First-principles data

At the r²SCAN+rVV10 level, an isolated sheet of ReMoTaSe6 in Cm (1 ML) shows a cleaving energy of 0.4 J/m². According to HSE12, a Li substitutional on Zn in Zn4CuIr3 in I4/mmm (doped with 25% lithium) has a D(E) averaged from about 0.4 eV below to about 0.4 eV above EF of 0.330 states/eV per atom. At the HISS level, a VOF(001) slab in Pnma (film 10.3 angstroms in thickness) shows a largest single-site spin moment (m_max) of 1.722 μ_B. At the r2SCAN meta-GGA level, a Be substitutional on Al (6-fold site) in Al3Cu2 in P-3m1 (1/18 substitution) shows a D(E) averaged from about 0.4 eV below to about 0.4 eV above EF of 0.232 states/eV per atom. At the DFT (PBEsol) level, a ZnAg3Y4(110) slab in P4/mmm (film 10.1 angstroms in thickness) shows a WF of 3.4 eV. At the DFT-LDA level, a neutral C interstitial in MgIn2Bi in P4/mmm (32-atom cell, from the pure elements) (remark: doubtful: it includes the strain energy of another functional's geometry) shows a ΔEf of 3.6 eV. According to DFT (PBEsol), Sn6B3O9BrCl2 in R3 has a ΔEf of -1.7 eV/atom. At the DFT (PBEsol) level, a Cu2GeS3(100) slab in Imm2 (film 3.7 angstroms in thickness) shows an ionization energy of 4.9 eV. According to HSE06 hybrid DFT, a ZnCu2Au(100) slab in I4/mmm (film 7.5 angstroms in thickness) has a calculated E_gap of 0.0 eV. At the PET-OMat-S (machine-learned potential) level, ordered In0.25Al0.75As in P3m1 shows a mean atomic volume of 25 Å³ per atom. According to HSE06+D3(BJ), TiZrHf2AsS7 in P1 (pair in the middle configuration) (remark: doubtful: it includes the strain energy of another functional's geometry) has a pair association energy (negative favors association) of -0.228 eV. According to HISS, a neutral vacant La site in GaCu2La2 in C2/m (35-atom supercell) has a D(E) averaged from about 0.4 eV below to about 0.4 eV above EF of 0.553 states/eV per atom. According to r2SCAN meta-GGA, Al4GaN2P3 in I-4m2 (remark: doubtful: the gap is so narrow that the bands may be inverted) has a hole conductivity effective mass (directional harmonic mean) of 0.318 m_e. According to HSE06 hybrid DFT, a neutral vacant In site (site 1 of 2) in ordered In0.75Ga0.25P in P-4m2 (32-site supercell, all Δμ = 0 relative to the elemental phases) (remark: doubtful: it includes the strain energy of another functional's geometry) has a ΔEf of 5.2 eV. According to MACE-MPA-0 (machine-learned potential), Pt3Fe in I4/mmm has a mean atomic volume of 15 Å³ per atom. In the lab, Pt3Fe (Pm-3m) shows a volume of 14.42 Å³/atom (diffraction). According to HSE06 hybrid DFT, a neutral vacant Se site (site 2 of 7) in Zn3Cd5SSe7 in R3m (48-site supercell, all Δμ = 0 relative to the elemental phases) (remark: doubtful: it includes the strain energy of another functional's geometry) has a ΔEf of 2.8 eV.